First-principles data

Formula	Symmetry	System	Theory	Remark	Result	expt.
alpha-Fe2O3	R-3c	+4.5% biaxial strain in the (0001) plane, other dimensions held	GGA-PBE	doubtful: the run may have ended in a false, metastable or unconverged electronic or spin state	hole effective mass (harmonic mean over directions) 1.370 m_0; maximum site-projected spin moment 3.725 Bohr magnetons	unstrained Fe2O3 (hematite, R-3c): ordered moment 4.9 μB (for Fe, bulk)
double perovskite TaYBa2O6	Fm-3m	-	HSE06@PBE	-	calculated band gap 5.17 eV	band gap 4.6 eV (powder, diffuse reflectance)